Simulation summary

orthorhombic Y₂NiAg (space group Amm2), +6.75% shear strain between [001] and [100]; DFT-HSE06; lowest optical phonon at the zone centre (negative if imaginary) 82.71 cm⁻¹
monoclinic CdN₆ (space group C2); DFT-PBEsol; mean electron mass 0.86 electron masses
orthorhombic ordered Cs₀.₅Rb₀.₅Te (space group Pmc2₁), -1% biaxial strain in the (001) plane; DFT (LDA); volume 38.4 Å³ per atom
monoclinic LaBiO₂Se (space group P2₁/m), +1.5% uniaxial strain along [001]; DFT-PBEsol; volume 20.8 Å³ per atom
hexagonal SrPdP (space group P6̄m2); HISS; calculated band gap 0.00 eV
tetragonal OsB (space group I4₁md); PET-OMAD-S (machine-learned potential); volume 10.3 Å³ per atom
trigonal Li₂InO₂F (space group P3̄m1); TASK (remark: doubtful); hole mass (harmonic mean over directions) 1.361 m_e
hexagonal Mg₆InSn (space group P6̄m2); DFT-r2SCAN; energy of formation -0.11 eV per atom
tetragonal Ti₃Nb₃W₂Al₄ (space group I4/mmm); DFT-r2SCAN; density 7.574 g/cm³; mean distance to the nearest neighbour 2.775 Å; lattice constant a 4.689 Å; lattice constant c 17.91 Å; mean distance from Ti to its 8 nearest neighbours 2.779 Å; mean distance from Nb to its 8 nearest neighbours 2.779 Å
triclinic ordered MgSn₀.₇₅Ge₀.₂₅As₂ (space group P1); DFT (LDA); mean electron mass 0.05 electron masses
rhombohedral ordered Ge₀.₃Si₀.₇ (space group R3m); DFT (LDA) (remark: doubtful: it includes the strain energy of another functional's geometry); energy of formation 0.01 eV per atom
SrAu2Si2 (space group I4/mmm), on the lattice of LaAu2Si2; PET-MAD-S 1.6 (machine-learned potential); lowest optical phonon at the zone centre (negative if imaginary) 46.56 cm⁻¹
In6PSb5 (space group C222); DFT-PBEsol (remark: without LO-TO splitting); top optical phonon 284 cm⁻¹
1T-HfSe2 (space group P-3m1), -0.8% uniaxial strain along [1-100]; DFT (LDA); calculated band gap 0.00 eV [experimental value: unstrained HfSe2 (P-3m1): band gap = 1.1 eV]
Ti2PtSSe5 (space group P3m1), at 4 GPa; r2SCAN+rVV10; volume 19.7 Å³ per atom
tetragonal ordered NaIn₀.₅Al₀.₅Se₂ (space group I4̄), on the lattice of Ag2InAlSe4; DFT-PBEsol (remark: without LO-TO splitting); top optical phonon 378 cm⁻¹
monoclinic ordered BCl₀.₅Br₂.₅ (space group Pm); HSE06+D3; calculated band gap 5.07 eV
hexagonal Ni₄ZnAs₃ (space group P6̄m2); PBEsol+DMFT; largest lasting moment of a d shell in the paramagnet 0.086 μB; largest instantaneous moment of a d shell 1.014 μB; mass enhancement of the quasiparticles 1.277
tetragonal ordered CuIn₀.₅Al₀.₅S₂ (space group I4̄2m); mBEEF; energy of formation -0.75 eV per atom
SnSi3 (space group R-3m), +3% biaxial strain in the (0001) plane; CHGNet 0.3.0 (machine-learned potential); volume 24.5 Å³ per atom
hexagonal LaPtZn (space group P6̄m2); DFT-PBEsol (remark: without LO-TO splitting); top optical phonon 199 cm⁻¹
monoclinic Li₂CdSiSe₂Te₂ (space group C2); SevenNet-0 (machine-learned potential); shear modulus (Hill average) 7.88 GPa; Young's modulus (Hill average) 21.54 GPa; Poisson's ratio (Hill average) 0.367; longitudinal speed of sound in a polycrystal 2.962 km/s; transverse speed of sound in a polycrystal 1.357 km/s; elastic Debye temperature 150.8 K
orthorhombic ordered InP₀.₂As₀.₄Sb₀.₄ (space group Imm2); DFT-HSE06; calculated band gap 0.31 eV
monoclinic TiCu (space group P2₁/m), on the lattice of TiPt; DFT-HSE06; net moment 0.65 μB per atom